Calculated properties

formula	space group	theory	bulk modulus [GPa]	lab value
Ag3Pd	Pm-3m	PBEsol	137	-
ordered Zr$_{0.5}$Ti$_{0.5}$GeSi	C2	PET-MAD-S 1.6 (machine-learned potential)	110	-
HgZnTe2	P-4m2	PBE	51	-
Bi$_{4}$AsTe$_{4}$Br	C2/m	PET-OMat-S+D3(BJ) (machine-learned potential)	41	-
GdGaO3	C2/m	SevenNet-0 (machine-learned potential)	137	-
ordered Zn$_{0.25}$Cd$_{0.75}$Te	P$\bar{4}$3m	LDA	48	-
Co$_{6}$IrPd$_{3}$	Pm	SevenNet-0 (machine-learned potential)	170	-
Al$_{6}$GaYIn$_{4}$N$_{12}$	P1	PBEsol	164	-
MoTaN$_{2}$	Imm2	MACE-MPA-0 (machine-learned potential)	393	-
ordered Al$_{0.5}$In$_{0.5}$GaO$_{3}$	Cm	MACE-MPA-0 (machine-learned potential)	132	-
half-Heusler lithium zinc phosphide	-	PBEsol	71	-
wurtzite aluminium nitride	-	MACE-MPA-0 (machine-learned potential)	176	bulk modulus 207.9 GPa (hexagonal)
Pd2GeSi	Pmc21	PET-OMAD-S (machine-learned potential)	147	-
ordered In$_{0.5}$Ga$_{0.5}$Sb	P3m1	PBEsol	46	-
Mo$_{6}$W	C2/m	PET-OMat-S (machine-learned potential)	254	-
ordered In$_{0.5}$Al$_{1.5}$O$_{3}$	R3	MACE-MPA-0 (machine-learned potential)	202	-
Al$_{10}$GaInN$_{6}$P$_{6}$	P1	SevenNet-0 (machine-learned potential)	94	-
InAl2GaO6	R3	MACE-MPA-0 (machine-learned potential)	195	-
calcium magnesium disilicate	R$\bar{3}$	MACE-MPA-0 (machine-learned potential)	126	CaMgSi2O6 (diopside, C2/c): bulk modulus 113 GPa (single crystal, isothermal, static compression)
rock-salt AgBr	Fm-3m	LDA	59	bulk modulus 40.5 GPa (300 K)
YGaInN3	Cc	PBE	130	-
PbCaSr$_{2}$O	P4/mmm	WC	52	-
cubic inverse perovskite Ca$_{3}$SiO	-	LDA	72	-
ordered Cd$_{0.125}$Hg$_{0.375}$Zn$_{0.5}$Se	R3m	Stillinger-Weber (force field)	59	-
ordered Hf$_{0.25}$Zr$_{0.75}$O$_{2}$	P1	MACE-MPA-0+D3(BJ) (machine-learned potential)	210	-
ordered Ba$_{0.5}$Sr$_{0.5}$ZnOS	Amm2	MACE-MPA-0 (machine-learned potential)	61	-
ordered LiTa$_{0.5}$Nb$_{0.5}$O$_{3}$	R3	PET-OMat-S (machine-learned potential)	115	-
Mg2CdZnS3O	Pm	PBEsol	73	-
Ru3RhCo2Al6	P2/m	MACE-MPA-0 (machine-learned potential)	188	-
NiPd$_{5}$	P$\bar{3}$m1	PET-OMat-S (machine-learned potential)	162	-
ordered Zn$_{0.25}$Cd$_{0.75}$Te$_{0.75}$Se$_{0.25}$	R3m	Stillinger-Weber (force field)	48	-
ordered ZnSn$_{0.5}$Si$_{0.25}$Ge$_{0.25}$O$_{3}$	R3	MACE-MPA-0+D3(BJ) (machine-learned potential)	202	-